At the DFT-LDA level, KClF₆ (space group R3̄) shows a computed band gap of 3.4 eV.
At the optPBE-vdW level, NiMn₂Cr (space group Fm3̄m) (ε_biax = +3.6% in the (001) plane) (remark: doubtful) shows a lowest zone-center optical phonon frequency (negative if imaginary) of 185.9 cm-1.
At the DFT-LDA level, AlB2-type VB₂ (ε_[0001] = +3%, uniaxial) shows an atomic volume of 8 Å³/atom. When unstrained VB2 (P6/mmm) is measured, the volume is 7.93 Å³/atom (295 K, diffraction).
At the optB88-vdW level, HfSeTe (space group P3m1) (under an applied pressure of 3 GPa) shows a lowest zone-center optical phonon frequency (negative if imaginary) of 95.63 cm-1.
At the hybrid DFT (HSE06) level, GaPd₂Mg (space group P4/mmm) (remark: doubtful: it relaxed to a cell whose proportions differ from the given one's by over 8%) shows an atomic volume of 15 Å³/atom.
At the r2SCAN+D3(BJ) level, PS (space group C2/c) (at 1 GPa) (remark: without LO-TO splitting) shows a maximum zone-center phonon frequency (no LO-TO splitting) of 474 cm-1.
According to DFT (r2SCAN), Zr₂N₂Se (space group P6₃/mmc) (ε_biax = +0.5% in the (0001) plane) has a total energy per atom referenced to zero strain of 0.797 meV per atom and a mean in-plane stress σ∥ (positive = tensile) of 1.632 GPa.
At the DFT (r2SCAN) level, MnRb₂Cl₅Br (space group I4mm) shows a lowest zone-center optical phonon frequency (negative if imaginary) of 43.74 cm-1.